Simulation summary

| compound | symmetry | system | method | remark | result | observed |
|---|---|---|---|---|---|---|
| 2H-ScCuO2 | P63/mmc, no. 194 | +3.6% shear strain between [1-100] and [11-20] | GLLB-SC | - | calculated bandgap energy 4.33 eV | unstrained ScCuO2 (phase not stated): optical gap 3.3 eV |
| Ni2SiO4 | Fd-3m, no. 227 | -1.5% uniaxial strain along [111], other dimensions held | WC | - | net magnetization 0.57 Bohr magnetons per atom | - |
| CaTiPb2O6 (calcium titanium lead oxide) | P4mm, no. 99 | +1.5% biaxial strain in the (001) plane | DFT-r2SCAN | - | m_e* 0.33 m_e | - |
| Ti-Mn-Ir-Ni compound TiMnIrNi | P42/mmc, no. 131 | on the lattice of TiMnIrRu | r2SCAN+rVV10 | - | density of states N(E) averaged over approximately E_F ± 0.2 eV 0.688 states/eV per atom; spin polarisation near the Fermi level -38.71 %; highest spin magnetic moment among all atomic sites 3.922 μ_B | - |
| Cd4N2Se | Cmcm, no. 63 | - | PET-OMat-S (machine-learned potential) | - | enthalpy of formation 0.29 eV/atom | - |
| Cs3H2F | I4/mmm | - | DFT (LDA) | - | calculated smallest valence-to-conduction band gap at the same k-point 2.327 eV | - |
| BiInCl6 (bismuth indium chloride) | R-3, no. 148 | - | vdW-DF-cx | - | m_e* 1.15 m_e | - |
| SrNiPdSi (strontium nickel palladium silicide) | P-6m2, no. 187 | - | WC | - | mean atomic volume 19.3 Å^3/atom | - |
| C10H2F2O2S2 | C2/c, no. 15 | - | r2SCAN+D3(BJ) | - | m_e* 4.36 m_e | - |
| Tl2BiO5 | C2/c | - | DFT-HSE06 | - | density of states N(E) averaged over approximately E_F ± 0.4 eV 0.145 states/eV per atom | - |
| BaLaZnNbO6 | P1, no. 1 | - | MACE-MPA-0 (machine-learned potential) | - | isotropic shear modulus μ (Hill approximation) 44.45 GPa; VRH Young's modulus 118.4 GPa; isotropic Poisson ratio (VRH) 0.332; polycrystalline longitudinal elastic wave velocity v_l 5.266 km/s; aggregate shear-wave velocity V_S 2.640 km/s; elastic Debye temperature θ_D 367.4 K | - |
| Zn2SnO4 | I-42d | at 2.5 GPa | DFT-PBEsol | - | mean atomic volume 11.5 Å^3/atom | - |
| Mn2Hf3Si4 (manganese hafnium silicide) | C2/m, no. 12 | +2.25% biaxial strain in the (001) plane, other dimensions held | OFR2 | - | density of states N(E) averaged over approximately E_F ± 0.2 eV 0.548 states/eV per atom | - |
| VCrO2 | R-3m | on the lattice of VMoO2 | DFT-PBEsol | - | net magnetization 0.73 Bohr magnetons per atom | - |
| SbTe2 | C2/m, no. 12 | - | DFT-PBEsol | - | density of states N(E) averaged over approximately E_F ± 0.2 eV 0.428 states/eV per atom | - |
| SrCaSnGeSe4 | P1 | - | r2SCAN+rVV10 | - | m_e* 0.36 m_e | - |
| HgMoO4 (mercury molybdenum oxide) | P2/c, no. 13 | - | SevenNet-l3i5 (machine-learned potential) | - | lowest optical-branch frequency at the BZ center (negative for an imaginary mode) 49.32 cm⁻¹ | - |
| Ag3AuTe2 | I4132 | - | DFT-PBEsol | - | mean atomic volume 22.3 Å^3/atom | volume 23.37 Å³/atom (diffraction) |
| Fe-Al compound Fe7Al | Fm-3m, no. 225 | - | v2-sregTM | - | density of states N(E) averaged over approximately E_F ± 0.2 eV 0.893 states/eV per atom; spin polarisation near the Fermi level -45.43 %; highest spin magnetic moment among all atomic sites 2.412 μ_B | - |
| RuSi3O8 | Immm, no. 71 | - | DFT-r2SCAN | - | highest spin magnetic moment among all atomic sites 1.470 μ_B | - |
| Au2CdTe2 (gold cadmium telluride) | P21/m, no. 11 | - | DFT-r2SCAN | - | mean first-shell distance at the Au site 2.890 Å | - |
| MnCo | P4/mmm | - | DFT-HSE06 | not the ground state; doubtful | calculated bandgap energy 0.00 eV | - |
| CdLi2SiTe4 | I-42m, no. 121 | - | DFT-HSE06 | - | calculated smallest valence-to-conduction band gap at the same k-point 2.131 eV | - |
| Li3AcSb2 (lithium actinium antimonide) | P-3m1, no. 164 | - | DFT-HSE06 | - | calculated bandgap energy 0.62 eV | - |